Computed values

According to LDA, Rb2MgZn2S4 [C2/m] has a volume of 22 Å³ per atom. According to PBEsol, Rh4Co4Hg4Al3Ga [P-43m] (at 3 GPa) has a volume of 14 Å³ per atom. At the r²SCAN+D3(BJ) level, S [Pnnm] (-1.5% biaxial strain in the (001) plane) shows a volume of 25 Å³ per atom. Measurements on unstrained S (Pnnm) find a volume of 26.05 Å³/atom (diffraction). According to PET-MAD-S 1.6 (machine-learned potential), Nb3Al2 [P4/mbm, #127] (P = 10 GPa) has a volume of 16 Å³ per atom. According to PBEsol, Ag3Mn3VS8 [R-3m] (+1.5% biaxial strain in the (0001) plane) has a volume of 17 Å³ per atom. According to PBEsol, ordered Ba0.5Sr0.5RhO3 [P3m1, #156] has a volume of 14 Å³ per atom. According to BLYP+D3, K2NaLaF6 [P4/mcc] has a volume of 19 Å³ per atom. At the r2SCAN level, Ba2Cu2Cd2Te5 [P1] (at 1.5 GPa) shows a volume of 31 Å³ per atom.